Simulation summary

| crystal | space group | case | theory | remark | result | experimental value |
|---|---|---|---|---|---|---|
| intermetallic Ta2Mo2AgCu3 | P4mm | - | SG4 | - | atomic volume 14.9 Å3/atom | - |
| IrMn7 | Fm-3m | +0.5% uniaxial strain along [001] | DFT-r2SCAN | - | electronic density of states near the Fermi level (within about 0.2 eV) 0.730 states/eV per atom; spin polarization near the Fermi level -44.04 %; maximum atom-resolved spin moment 3.805 μ_B | - |
| intermetallic Nb4Mo3Ru2 | P-3m1 | - | PET-OMat-S (machine-learned potential) | - | Hill shear modulus 88.09 GPa; aggregate Young's modulus Y (VRH) 233.8 GPa; elastic constant C11 338.9 GPa; elastic constant C12 162.8 GPa; elastic constant C13 177.9 GPa; elastic constant C33 312.2 GPa | - |
| VRe | Pm-3m | - | DFT (LDA) | - | electronic density of states near the Fermi level (within about 0.2 eV) 0.493 states/eV per atom; ⟨v_F⟩ 5.143 10⁵ m/s | - |
| MgSiAsP | C2 | C2 order | DFT (LDA) | - | hole effective mass (harmonic mean over directions) 0.289 m0 | - |
| CdZnSSe | R3m | - | DFT-HSE06 | - | theoretical band-gap energy 1.80 eV | Cd0.5Zn0.5S0.5Se0.5 (wurtzite, P63mc): band gap = 2.43 eV (film, 300 K, optical transmission) |
| Nb2C | P-3m1 | +1.5% biaxial strain in the (10-10) plane | MACE-MPA-0 (machine-learned potential) | - | atomic volume 14.2 Å3/atom | - |
| Sr2ZrTaO6 | Fm-3m | - | DFT-r2SCAN | - | mass per unit volume 6.598 g cm⁻³; ⟨d_NN⟩ 2.187 Å; cell length a 8.179 Å; mean distance between the strontium site and the 12 closest atoms 2.892 Å | - |
| intermetallic Sc2Ga3 | Immm | +1% biaxial strain in the (100) plane | PET-OMAD-S (machine-learned potential) | - | atomic volume 18.5 Å3/atom | - |
| TaTiSi4 (tantalum titanium silicide) | P2/c | +1.5% biaxial strain in the (100) plane | DFT-r2SCAN | - | longest center-to-vertex distance in the Ta coordination polyhedron 3.303 Å; strain component in the direction normal to (100) -0.664 % | - |
| Ca2CrO3Br | P4/nmm | - | HSE12 | not the ground state | electron effective mass 1.89 m0 | - |
| YRu3AlSn | P63/mmc | +3.6% biaxial strain in the (0001) plane | r2SCAN+D3(BJ)-ATM | - | atomic volume 18.9 Å3/atom | - |